- trigonal Ge2SeCl2 (P-3m1, no. 164): r2SCAN+D4 ΔHf -0.55 eV atom⁻¹
- tetragonal Cs2GeBr2F4 (I4/mmm, no. 139), gap: HSE06: the Bethe-Salpeter equation (on r2SCAN's bands) BSE-calculated electron–hole binding energy of the lowest-lying spin-singlet exciton 1.535 eV, splitting between the lowest singlet and the lowest bright exciton 723 meV, first bright exciton's total oscillator strength 3.32 per nm³, lowest bright exciton oscillator strength for optimally polarised light 10.0 per nm³, E(S1) − E(T1) 295.7 meV
- chalcopyrite AgGaS2 (I-42d): r2SCAN+rVV10 magnetic moment 0.00 μ_B/atom
- cubic La3CdN (Pm-3m, no. 221): r2SCAN+rVV10 ΔHf -0.85 eV atom⁻¹
- BaPtBi (P63/mmc): r2SCAN+rVV10 ΔHf -0.85 eV atom⁻¹
- HP-bismuth oxide (P31c, no. 159): r2SCAN+rVV10 static dielectric constant κ 44.1; vs observed: Bi2O3 (P21/c): static permittivity 40
- orthorhombic lithium metaborate (LiBO2) (Cmc2_1, no. 36): r2SCAN (remark: without LO-TO splitting) highest phonon wavenumber at q = 0 (without LO–TO splitting) 1495 cm-1
- hexagonal CaLaInBr6 (P-6, no. 174): r2SCAN V/N 29.9 Å³/atom
- trigonal CuSH (P-3m1, no. 164): derived from a calculation of effective masses (r2SCAN on HSE06+D3's structure, without spin-orbit coupling) r2SCAN mean in-plane electron effective mass me* 0.28 m₀
- monoclinic CaSb2O4 (C2/m, no. 12): r2SCAN+rVV10 magnetic moment 0.00 μ_B/atom
- Ca2Nb2O7 (Cc): HSE06 V/N 12.9 Å³/atom; vs observed: Ca2Nb2O7 (Pna21): volume 12.72 Å³/atom (diffraction)
- LiPtAuIn4 (P4/mmm): r2SCAN ΔHf -0.47 eV atom⁻¹
- monoclinic ZnGeSbP (Cc, no. 9): r2SCAN+rVV10 effective hole mass mh* along the direction of largest mass 0.39 m₀, vertical energy spacing from the valence band edge to the next band below 0.15 eV, minimum CB to CB+1 separation ΔE_min around the CBM 0.00 eV, minimum splitting between the top two valence bands near the VBM 0.10 eV, magnitude of the exchange splitting of the conduction band edge 0.00 eV, splitting between the spin-up and spin-down valence band maxima 0.00 eV
- tetragonal yttrium oxybromide (YOBr) (P4/nmm, no. 129), temperature: 300, mass of: Br, mass: 103.4: Boltzmann equation in r2SCAN+rVV10, with Br's mass set to 103.4 off-diagonal share of the phonon thermal conductivity at 300 K from r2SCAN Boltzmann transport with one atomic species assigned a different mass 2 %, 4-phonon to total scattering rate ratio τ_4ph⁻¹/τ_tot⁻¹ for heat-carrying modes with one element's mass rescaled (phonon BTE, r2SCAN, 300 K) 10 %, phonon mean free path at 50% cumulative lattice thermal conductivity at 300 K (BTE, r2SCAN, one element's mass changed) 7.7 nm
- monoclinic CaZrB2O6 (C2/m, no. 12): r2SCAN+rVV10 V/N 10.2 Å³/atom
- monoclinic BaHf3S6 (C2/m, no. 12): PBEsol magnetic moment 0.00 μ_B/atom
- Sn3Se2Br2 (R-3m): r2SCAN, of the electrons alone, at long wavelengths birefringence Δn 0.999, n 3.468
- tetragonal Cs2PdH2 (I4/mmm, no. 139): PBEsol magnetic moment 0.00 μ_B/atom
- orthorhombic Li10AuN3 (Pmmm, no. 47): r2SCAN+rVV10 electron DOS mass 0.74 m₀, smallest principal value of the conduction-band effective mass tensor 0.14 m₀, maximum directional electron effective mass 1.87 m₀, interband spacing to the next-higher band at the electron band edge 0.98 eV, density of states effective mass of holes mdh 2.48 m₀, effective hole mass mh* along the direction of smallest mass 0.72 m₀
- hexagonal Na3Li4Zn3Cl13 (P6_3, no. 173): PBEsol, of the electrons alone, at long wavelengths n 1.638, birefringence Δn 0.016
- HBO2 (R3): r2SCAN ΔHf -1.98 eV atom⁻¹; vs observed: HBO2 (phase not stated): formation enthalpy -794.25 kJ/mol (298.15 K)
- orthorhombic lead sulfide (PbS) (Cmcm, no. 63): PBEsol theoretical band gap Eg 0.96 eV; vs observed: PbS (phase not stated): band gap 0.4 eV (195 K)
- tetragonal BeCdSiP4 (I-4, no. 82): r2SCAN+rVV10 V/N 18.5 Å³/atom
- tetragonal BeGa2Te4 (I-4, no. 82): phonons at Γ and the response to a field (r2SCAN+rVV10) ε_static as supplied to AMSET 11.3, effective PO phonon energy ħω_PO 26 meV